DFT-PBEsol predicts that Fe$_2$Pd$_8$Ag (No. 12) has a volume of 14.3 A^3/atom. DFT-PBEsol gives TiGe$_2$ (No. 180) a volume of 15.5 A^3/atom. In experiments on TiGe2 (Fddd), the volume is 15.97 Å³/atom (diffraction). DFT-PBEsol predicts that Ir$_2$Si (No. 62) has a volume of 13.3 A^3/atom. MACE-MPA-0 (machine-learned potential) predicts that Cs$_2$LaAgI$_6$ (No. 164) has a volume of 47.5 A^3/atom. DFT-PBEsol predicts that LaSc$_5$Rh$_4$ (No. 123) has a volume of 18.5 A^3/atom. r2SCAN+SOC predicts that Au$_3$ZnSn$_3$ (No. 148) has a volume of 22.7 A^3/atom. r2SCAN+rVV10 predicts that Ta$_2$Ni$_3$ (No. 129) has a volume of 13.3 A^3/atom. DFT-r2SCAN predicts that LaCoGe2 (Cmcm) has a volume of 19.2 A^3/atom. PET-OMAD-S (machine-learned potential) gives CdGa$_4$Bi$_4$S (No. 160) a volume of 30.3 A^3/atom. PET-OMAD-S (machine-learned potential) gives RhAsP (No. 14) a volume of 16.0 A^3/atom. DFT-PBEsol predicts that PdPt3Ni6 (Pm) has a volume of 12.4 A^3/atom. DFT-r2SCAN predicts that YLu$_2$AlLa$_{12}$O$_4$ (No. 25) has a volume of 27.2 A^3/atom.